Computed values

According to DFT-PBEsol, Ti2TaNbCo8 in #160 (at a pressure of 5 GPa) has a volume of 11.8 Å³ per atom.
At the r2SCAN+D3(BJ) level, WReS2Te2 in #31 shows a density of states within about 0.4 eV of the Fermi level of 0.266 states/eV per atom.
According to DFT-r2SCAN, BaAlSi in #187 has an elastic Debye temperature of 352.4 K.
According to DFT-r2SCAN, CuAu-ordered InGaSb2 (-0.8% uniaxial strain parallel to [100]) (remark: doubtful: the gap is so narrow that the bands may be crossed or inverted) has a computed smallest direct gap of 0.053 eV. Experiment gives unstrained Ga0.5In0.5Sb (alloy, F-43m) a band gap of 0.43 eV.
At the DFT-PBE level, CsCu3O2 in #164 shows a lattice constant a of 5.213 Å, a density of 4.373 g/cm³ and a mean distance to the nearest neighbour of 2.133 Å. Experiment gives it a = 5.25, c = 5.442 Å (diffraction).
At the DFT (LDA) level, Li2CdPb in #225 shows a density of states within about 0.2 eV of the Fermi level of 0.311 states/eV per atom and a mean Fermi velocity of 10.79 10⁵ m/s.
According to EAM (force field), Ti2W5 in Fmmm (+2% uniaxial strain along [100], other dimensions held) has an energy relative to the unstrained cell of 7.593 meV/atom and a uniaxial stress, positive in tension of 7.270 GPa.
According to HSE06@PBE, YInAl2N4 in #47 has a computed smallest direct gap of 2.353 eV.
According to DFT-PBEsol, Mg4ZrN4 in #215 (+1.5% (001) biaxial strain) has a mean electron mass of 0.37 electron masses.
At the DFT-PBEsol level, NiFe in #221 shows a density of states within about 0.2 eV of the Fermi level of 1.597 states/eV per atom, a mean Fermi velocity of 2.603 10⁵ m/s, a spin polarisation near the Fermi level of -79.15 %, a largest spin moment on one atom of 2.725 μB and an energy relative to the P-6m2 structure of 92.66 meV/atom. As measured, Fe0.5Ni0.5 (alloy, Fm-3m) has an ordered moment of 2.6 μB (for Fe, neutron diffraction and magnetometry).
According to Stillinger-Weber (force field), Cd4HgS5 in Imm2 (remark: without LO-TO splitting) has a top optical phonon of 378 cm⁻¹.
At the PBE+D3(BJ) level, MoAsI in Pnma (at 2 GPa) shows a density of states within about 0.4 eV of the Fermi level of 0.575 states/eV per atom.